DFT results

Calculations on ordered Sc0.75In0.25N [P2/c] with PBEsol yield an energy of formation of -1.50 eV/atom.
Calculations on the (100) surface of rutile GeO2 [P42/mnm] (6.6 Å film) with HSE06@PBE yield a calculated smallest direct gap of 4.087 eV. Experimentally, bulk GeO2 (rutile, P42/mnm) has a band gap of 4.68 eV (10 K, optical absorption).
With LDA, we obtain for an ultrathin sheet of 2H-niobium disulfide (2 layers) a work function of 6.31 eV.
With r2SCAN, we obtain for the (100) surface of CuBiOTe [P4/nmm] (6.0 Å film) (remark: doubtful) a density of states within about 0.2 eV of the Fermi level of 0.144 states/eV per atom.
With PBEsol, we obtain for Mg3ZnSSeTe2 [Pm] an energy of formation of -0.89 eV/atom.
With rSCAN, we obtain for GaAl4P3As2 [Imm2] (remark: doubtful) a mean electron mass of 0.35 m_e.
With r2SCAN, we obtain for a neutral N vacancy (site 1 of 4) in AlBN2 [R3m] (32-atom cell) a net spin moment of the cell of 0.998 μB and a largest spin moment on one atom of 0.110 μB.
With r2SCAN, we obtain for the C14 HfOs2(10-10) surface (9.0 Å film) (remark: doubtful: it includes the strain energy of another functional's geometry) a surface energy of 3.00 J/m2.
Calculations on the (10-10) surface of NiAs-type NiBi [P63/mmc] (14.2 Å film) with PBEsol (remark: doubtful: the k-mesh, or the interpolation on it, may be too coarse) yield a density of states within about 0.2 eV of the Fermi level of 0.719 states/eV per atom.
Calculations on the ordered CdSe0.5Te0.5(11-20) surface [R3m] (9.1 Å film) with PBE yield a surface energy of 0.20 J/m2.
With MACE-MPA-0 (machine-learned potential), we obtain for the MgZn5O6(10-10) surface [P31m] (4.9 Å film) a surface energy of 0.96 J/m2.
With PBE, we obtain for Sc4GaN5 [C2/m] a volume of 11.2 Å³/atom.
Calculations on an ultrathin sheet of Sb2SeTe2 [R3m] (1 layer) with PBE+D3(BJ) (remark: doubtful) yield an electron affinity of 4.55 eV.
With r2SCAN, we obtain for the Cd3SeS2(100) surface [Imm2] (4.2 Å film) a calculated smallest direct gap of 2.420 eV.
With r2SCAN, we obtain for Hg replacing Al (site 2 of 2) in ScInAl2S6 [R3] (25% Hg) (remark: doubtful) a mean distance from the doped site to its 6 nearest neighbours of 2.748 Å.
Calculations on Ag replacing Tl in TlIn [R-3m] (1 in 16) with PBE (remark: doubtful) yield a substitution energy of 0.07 eV.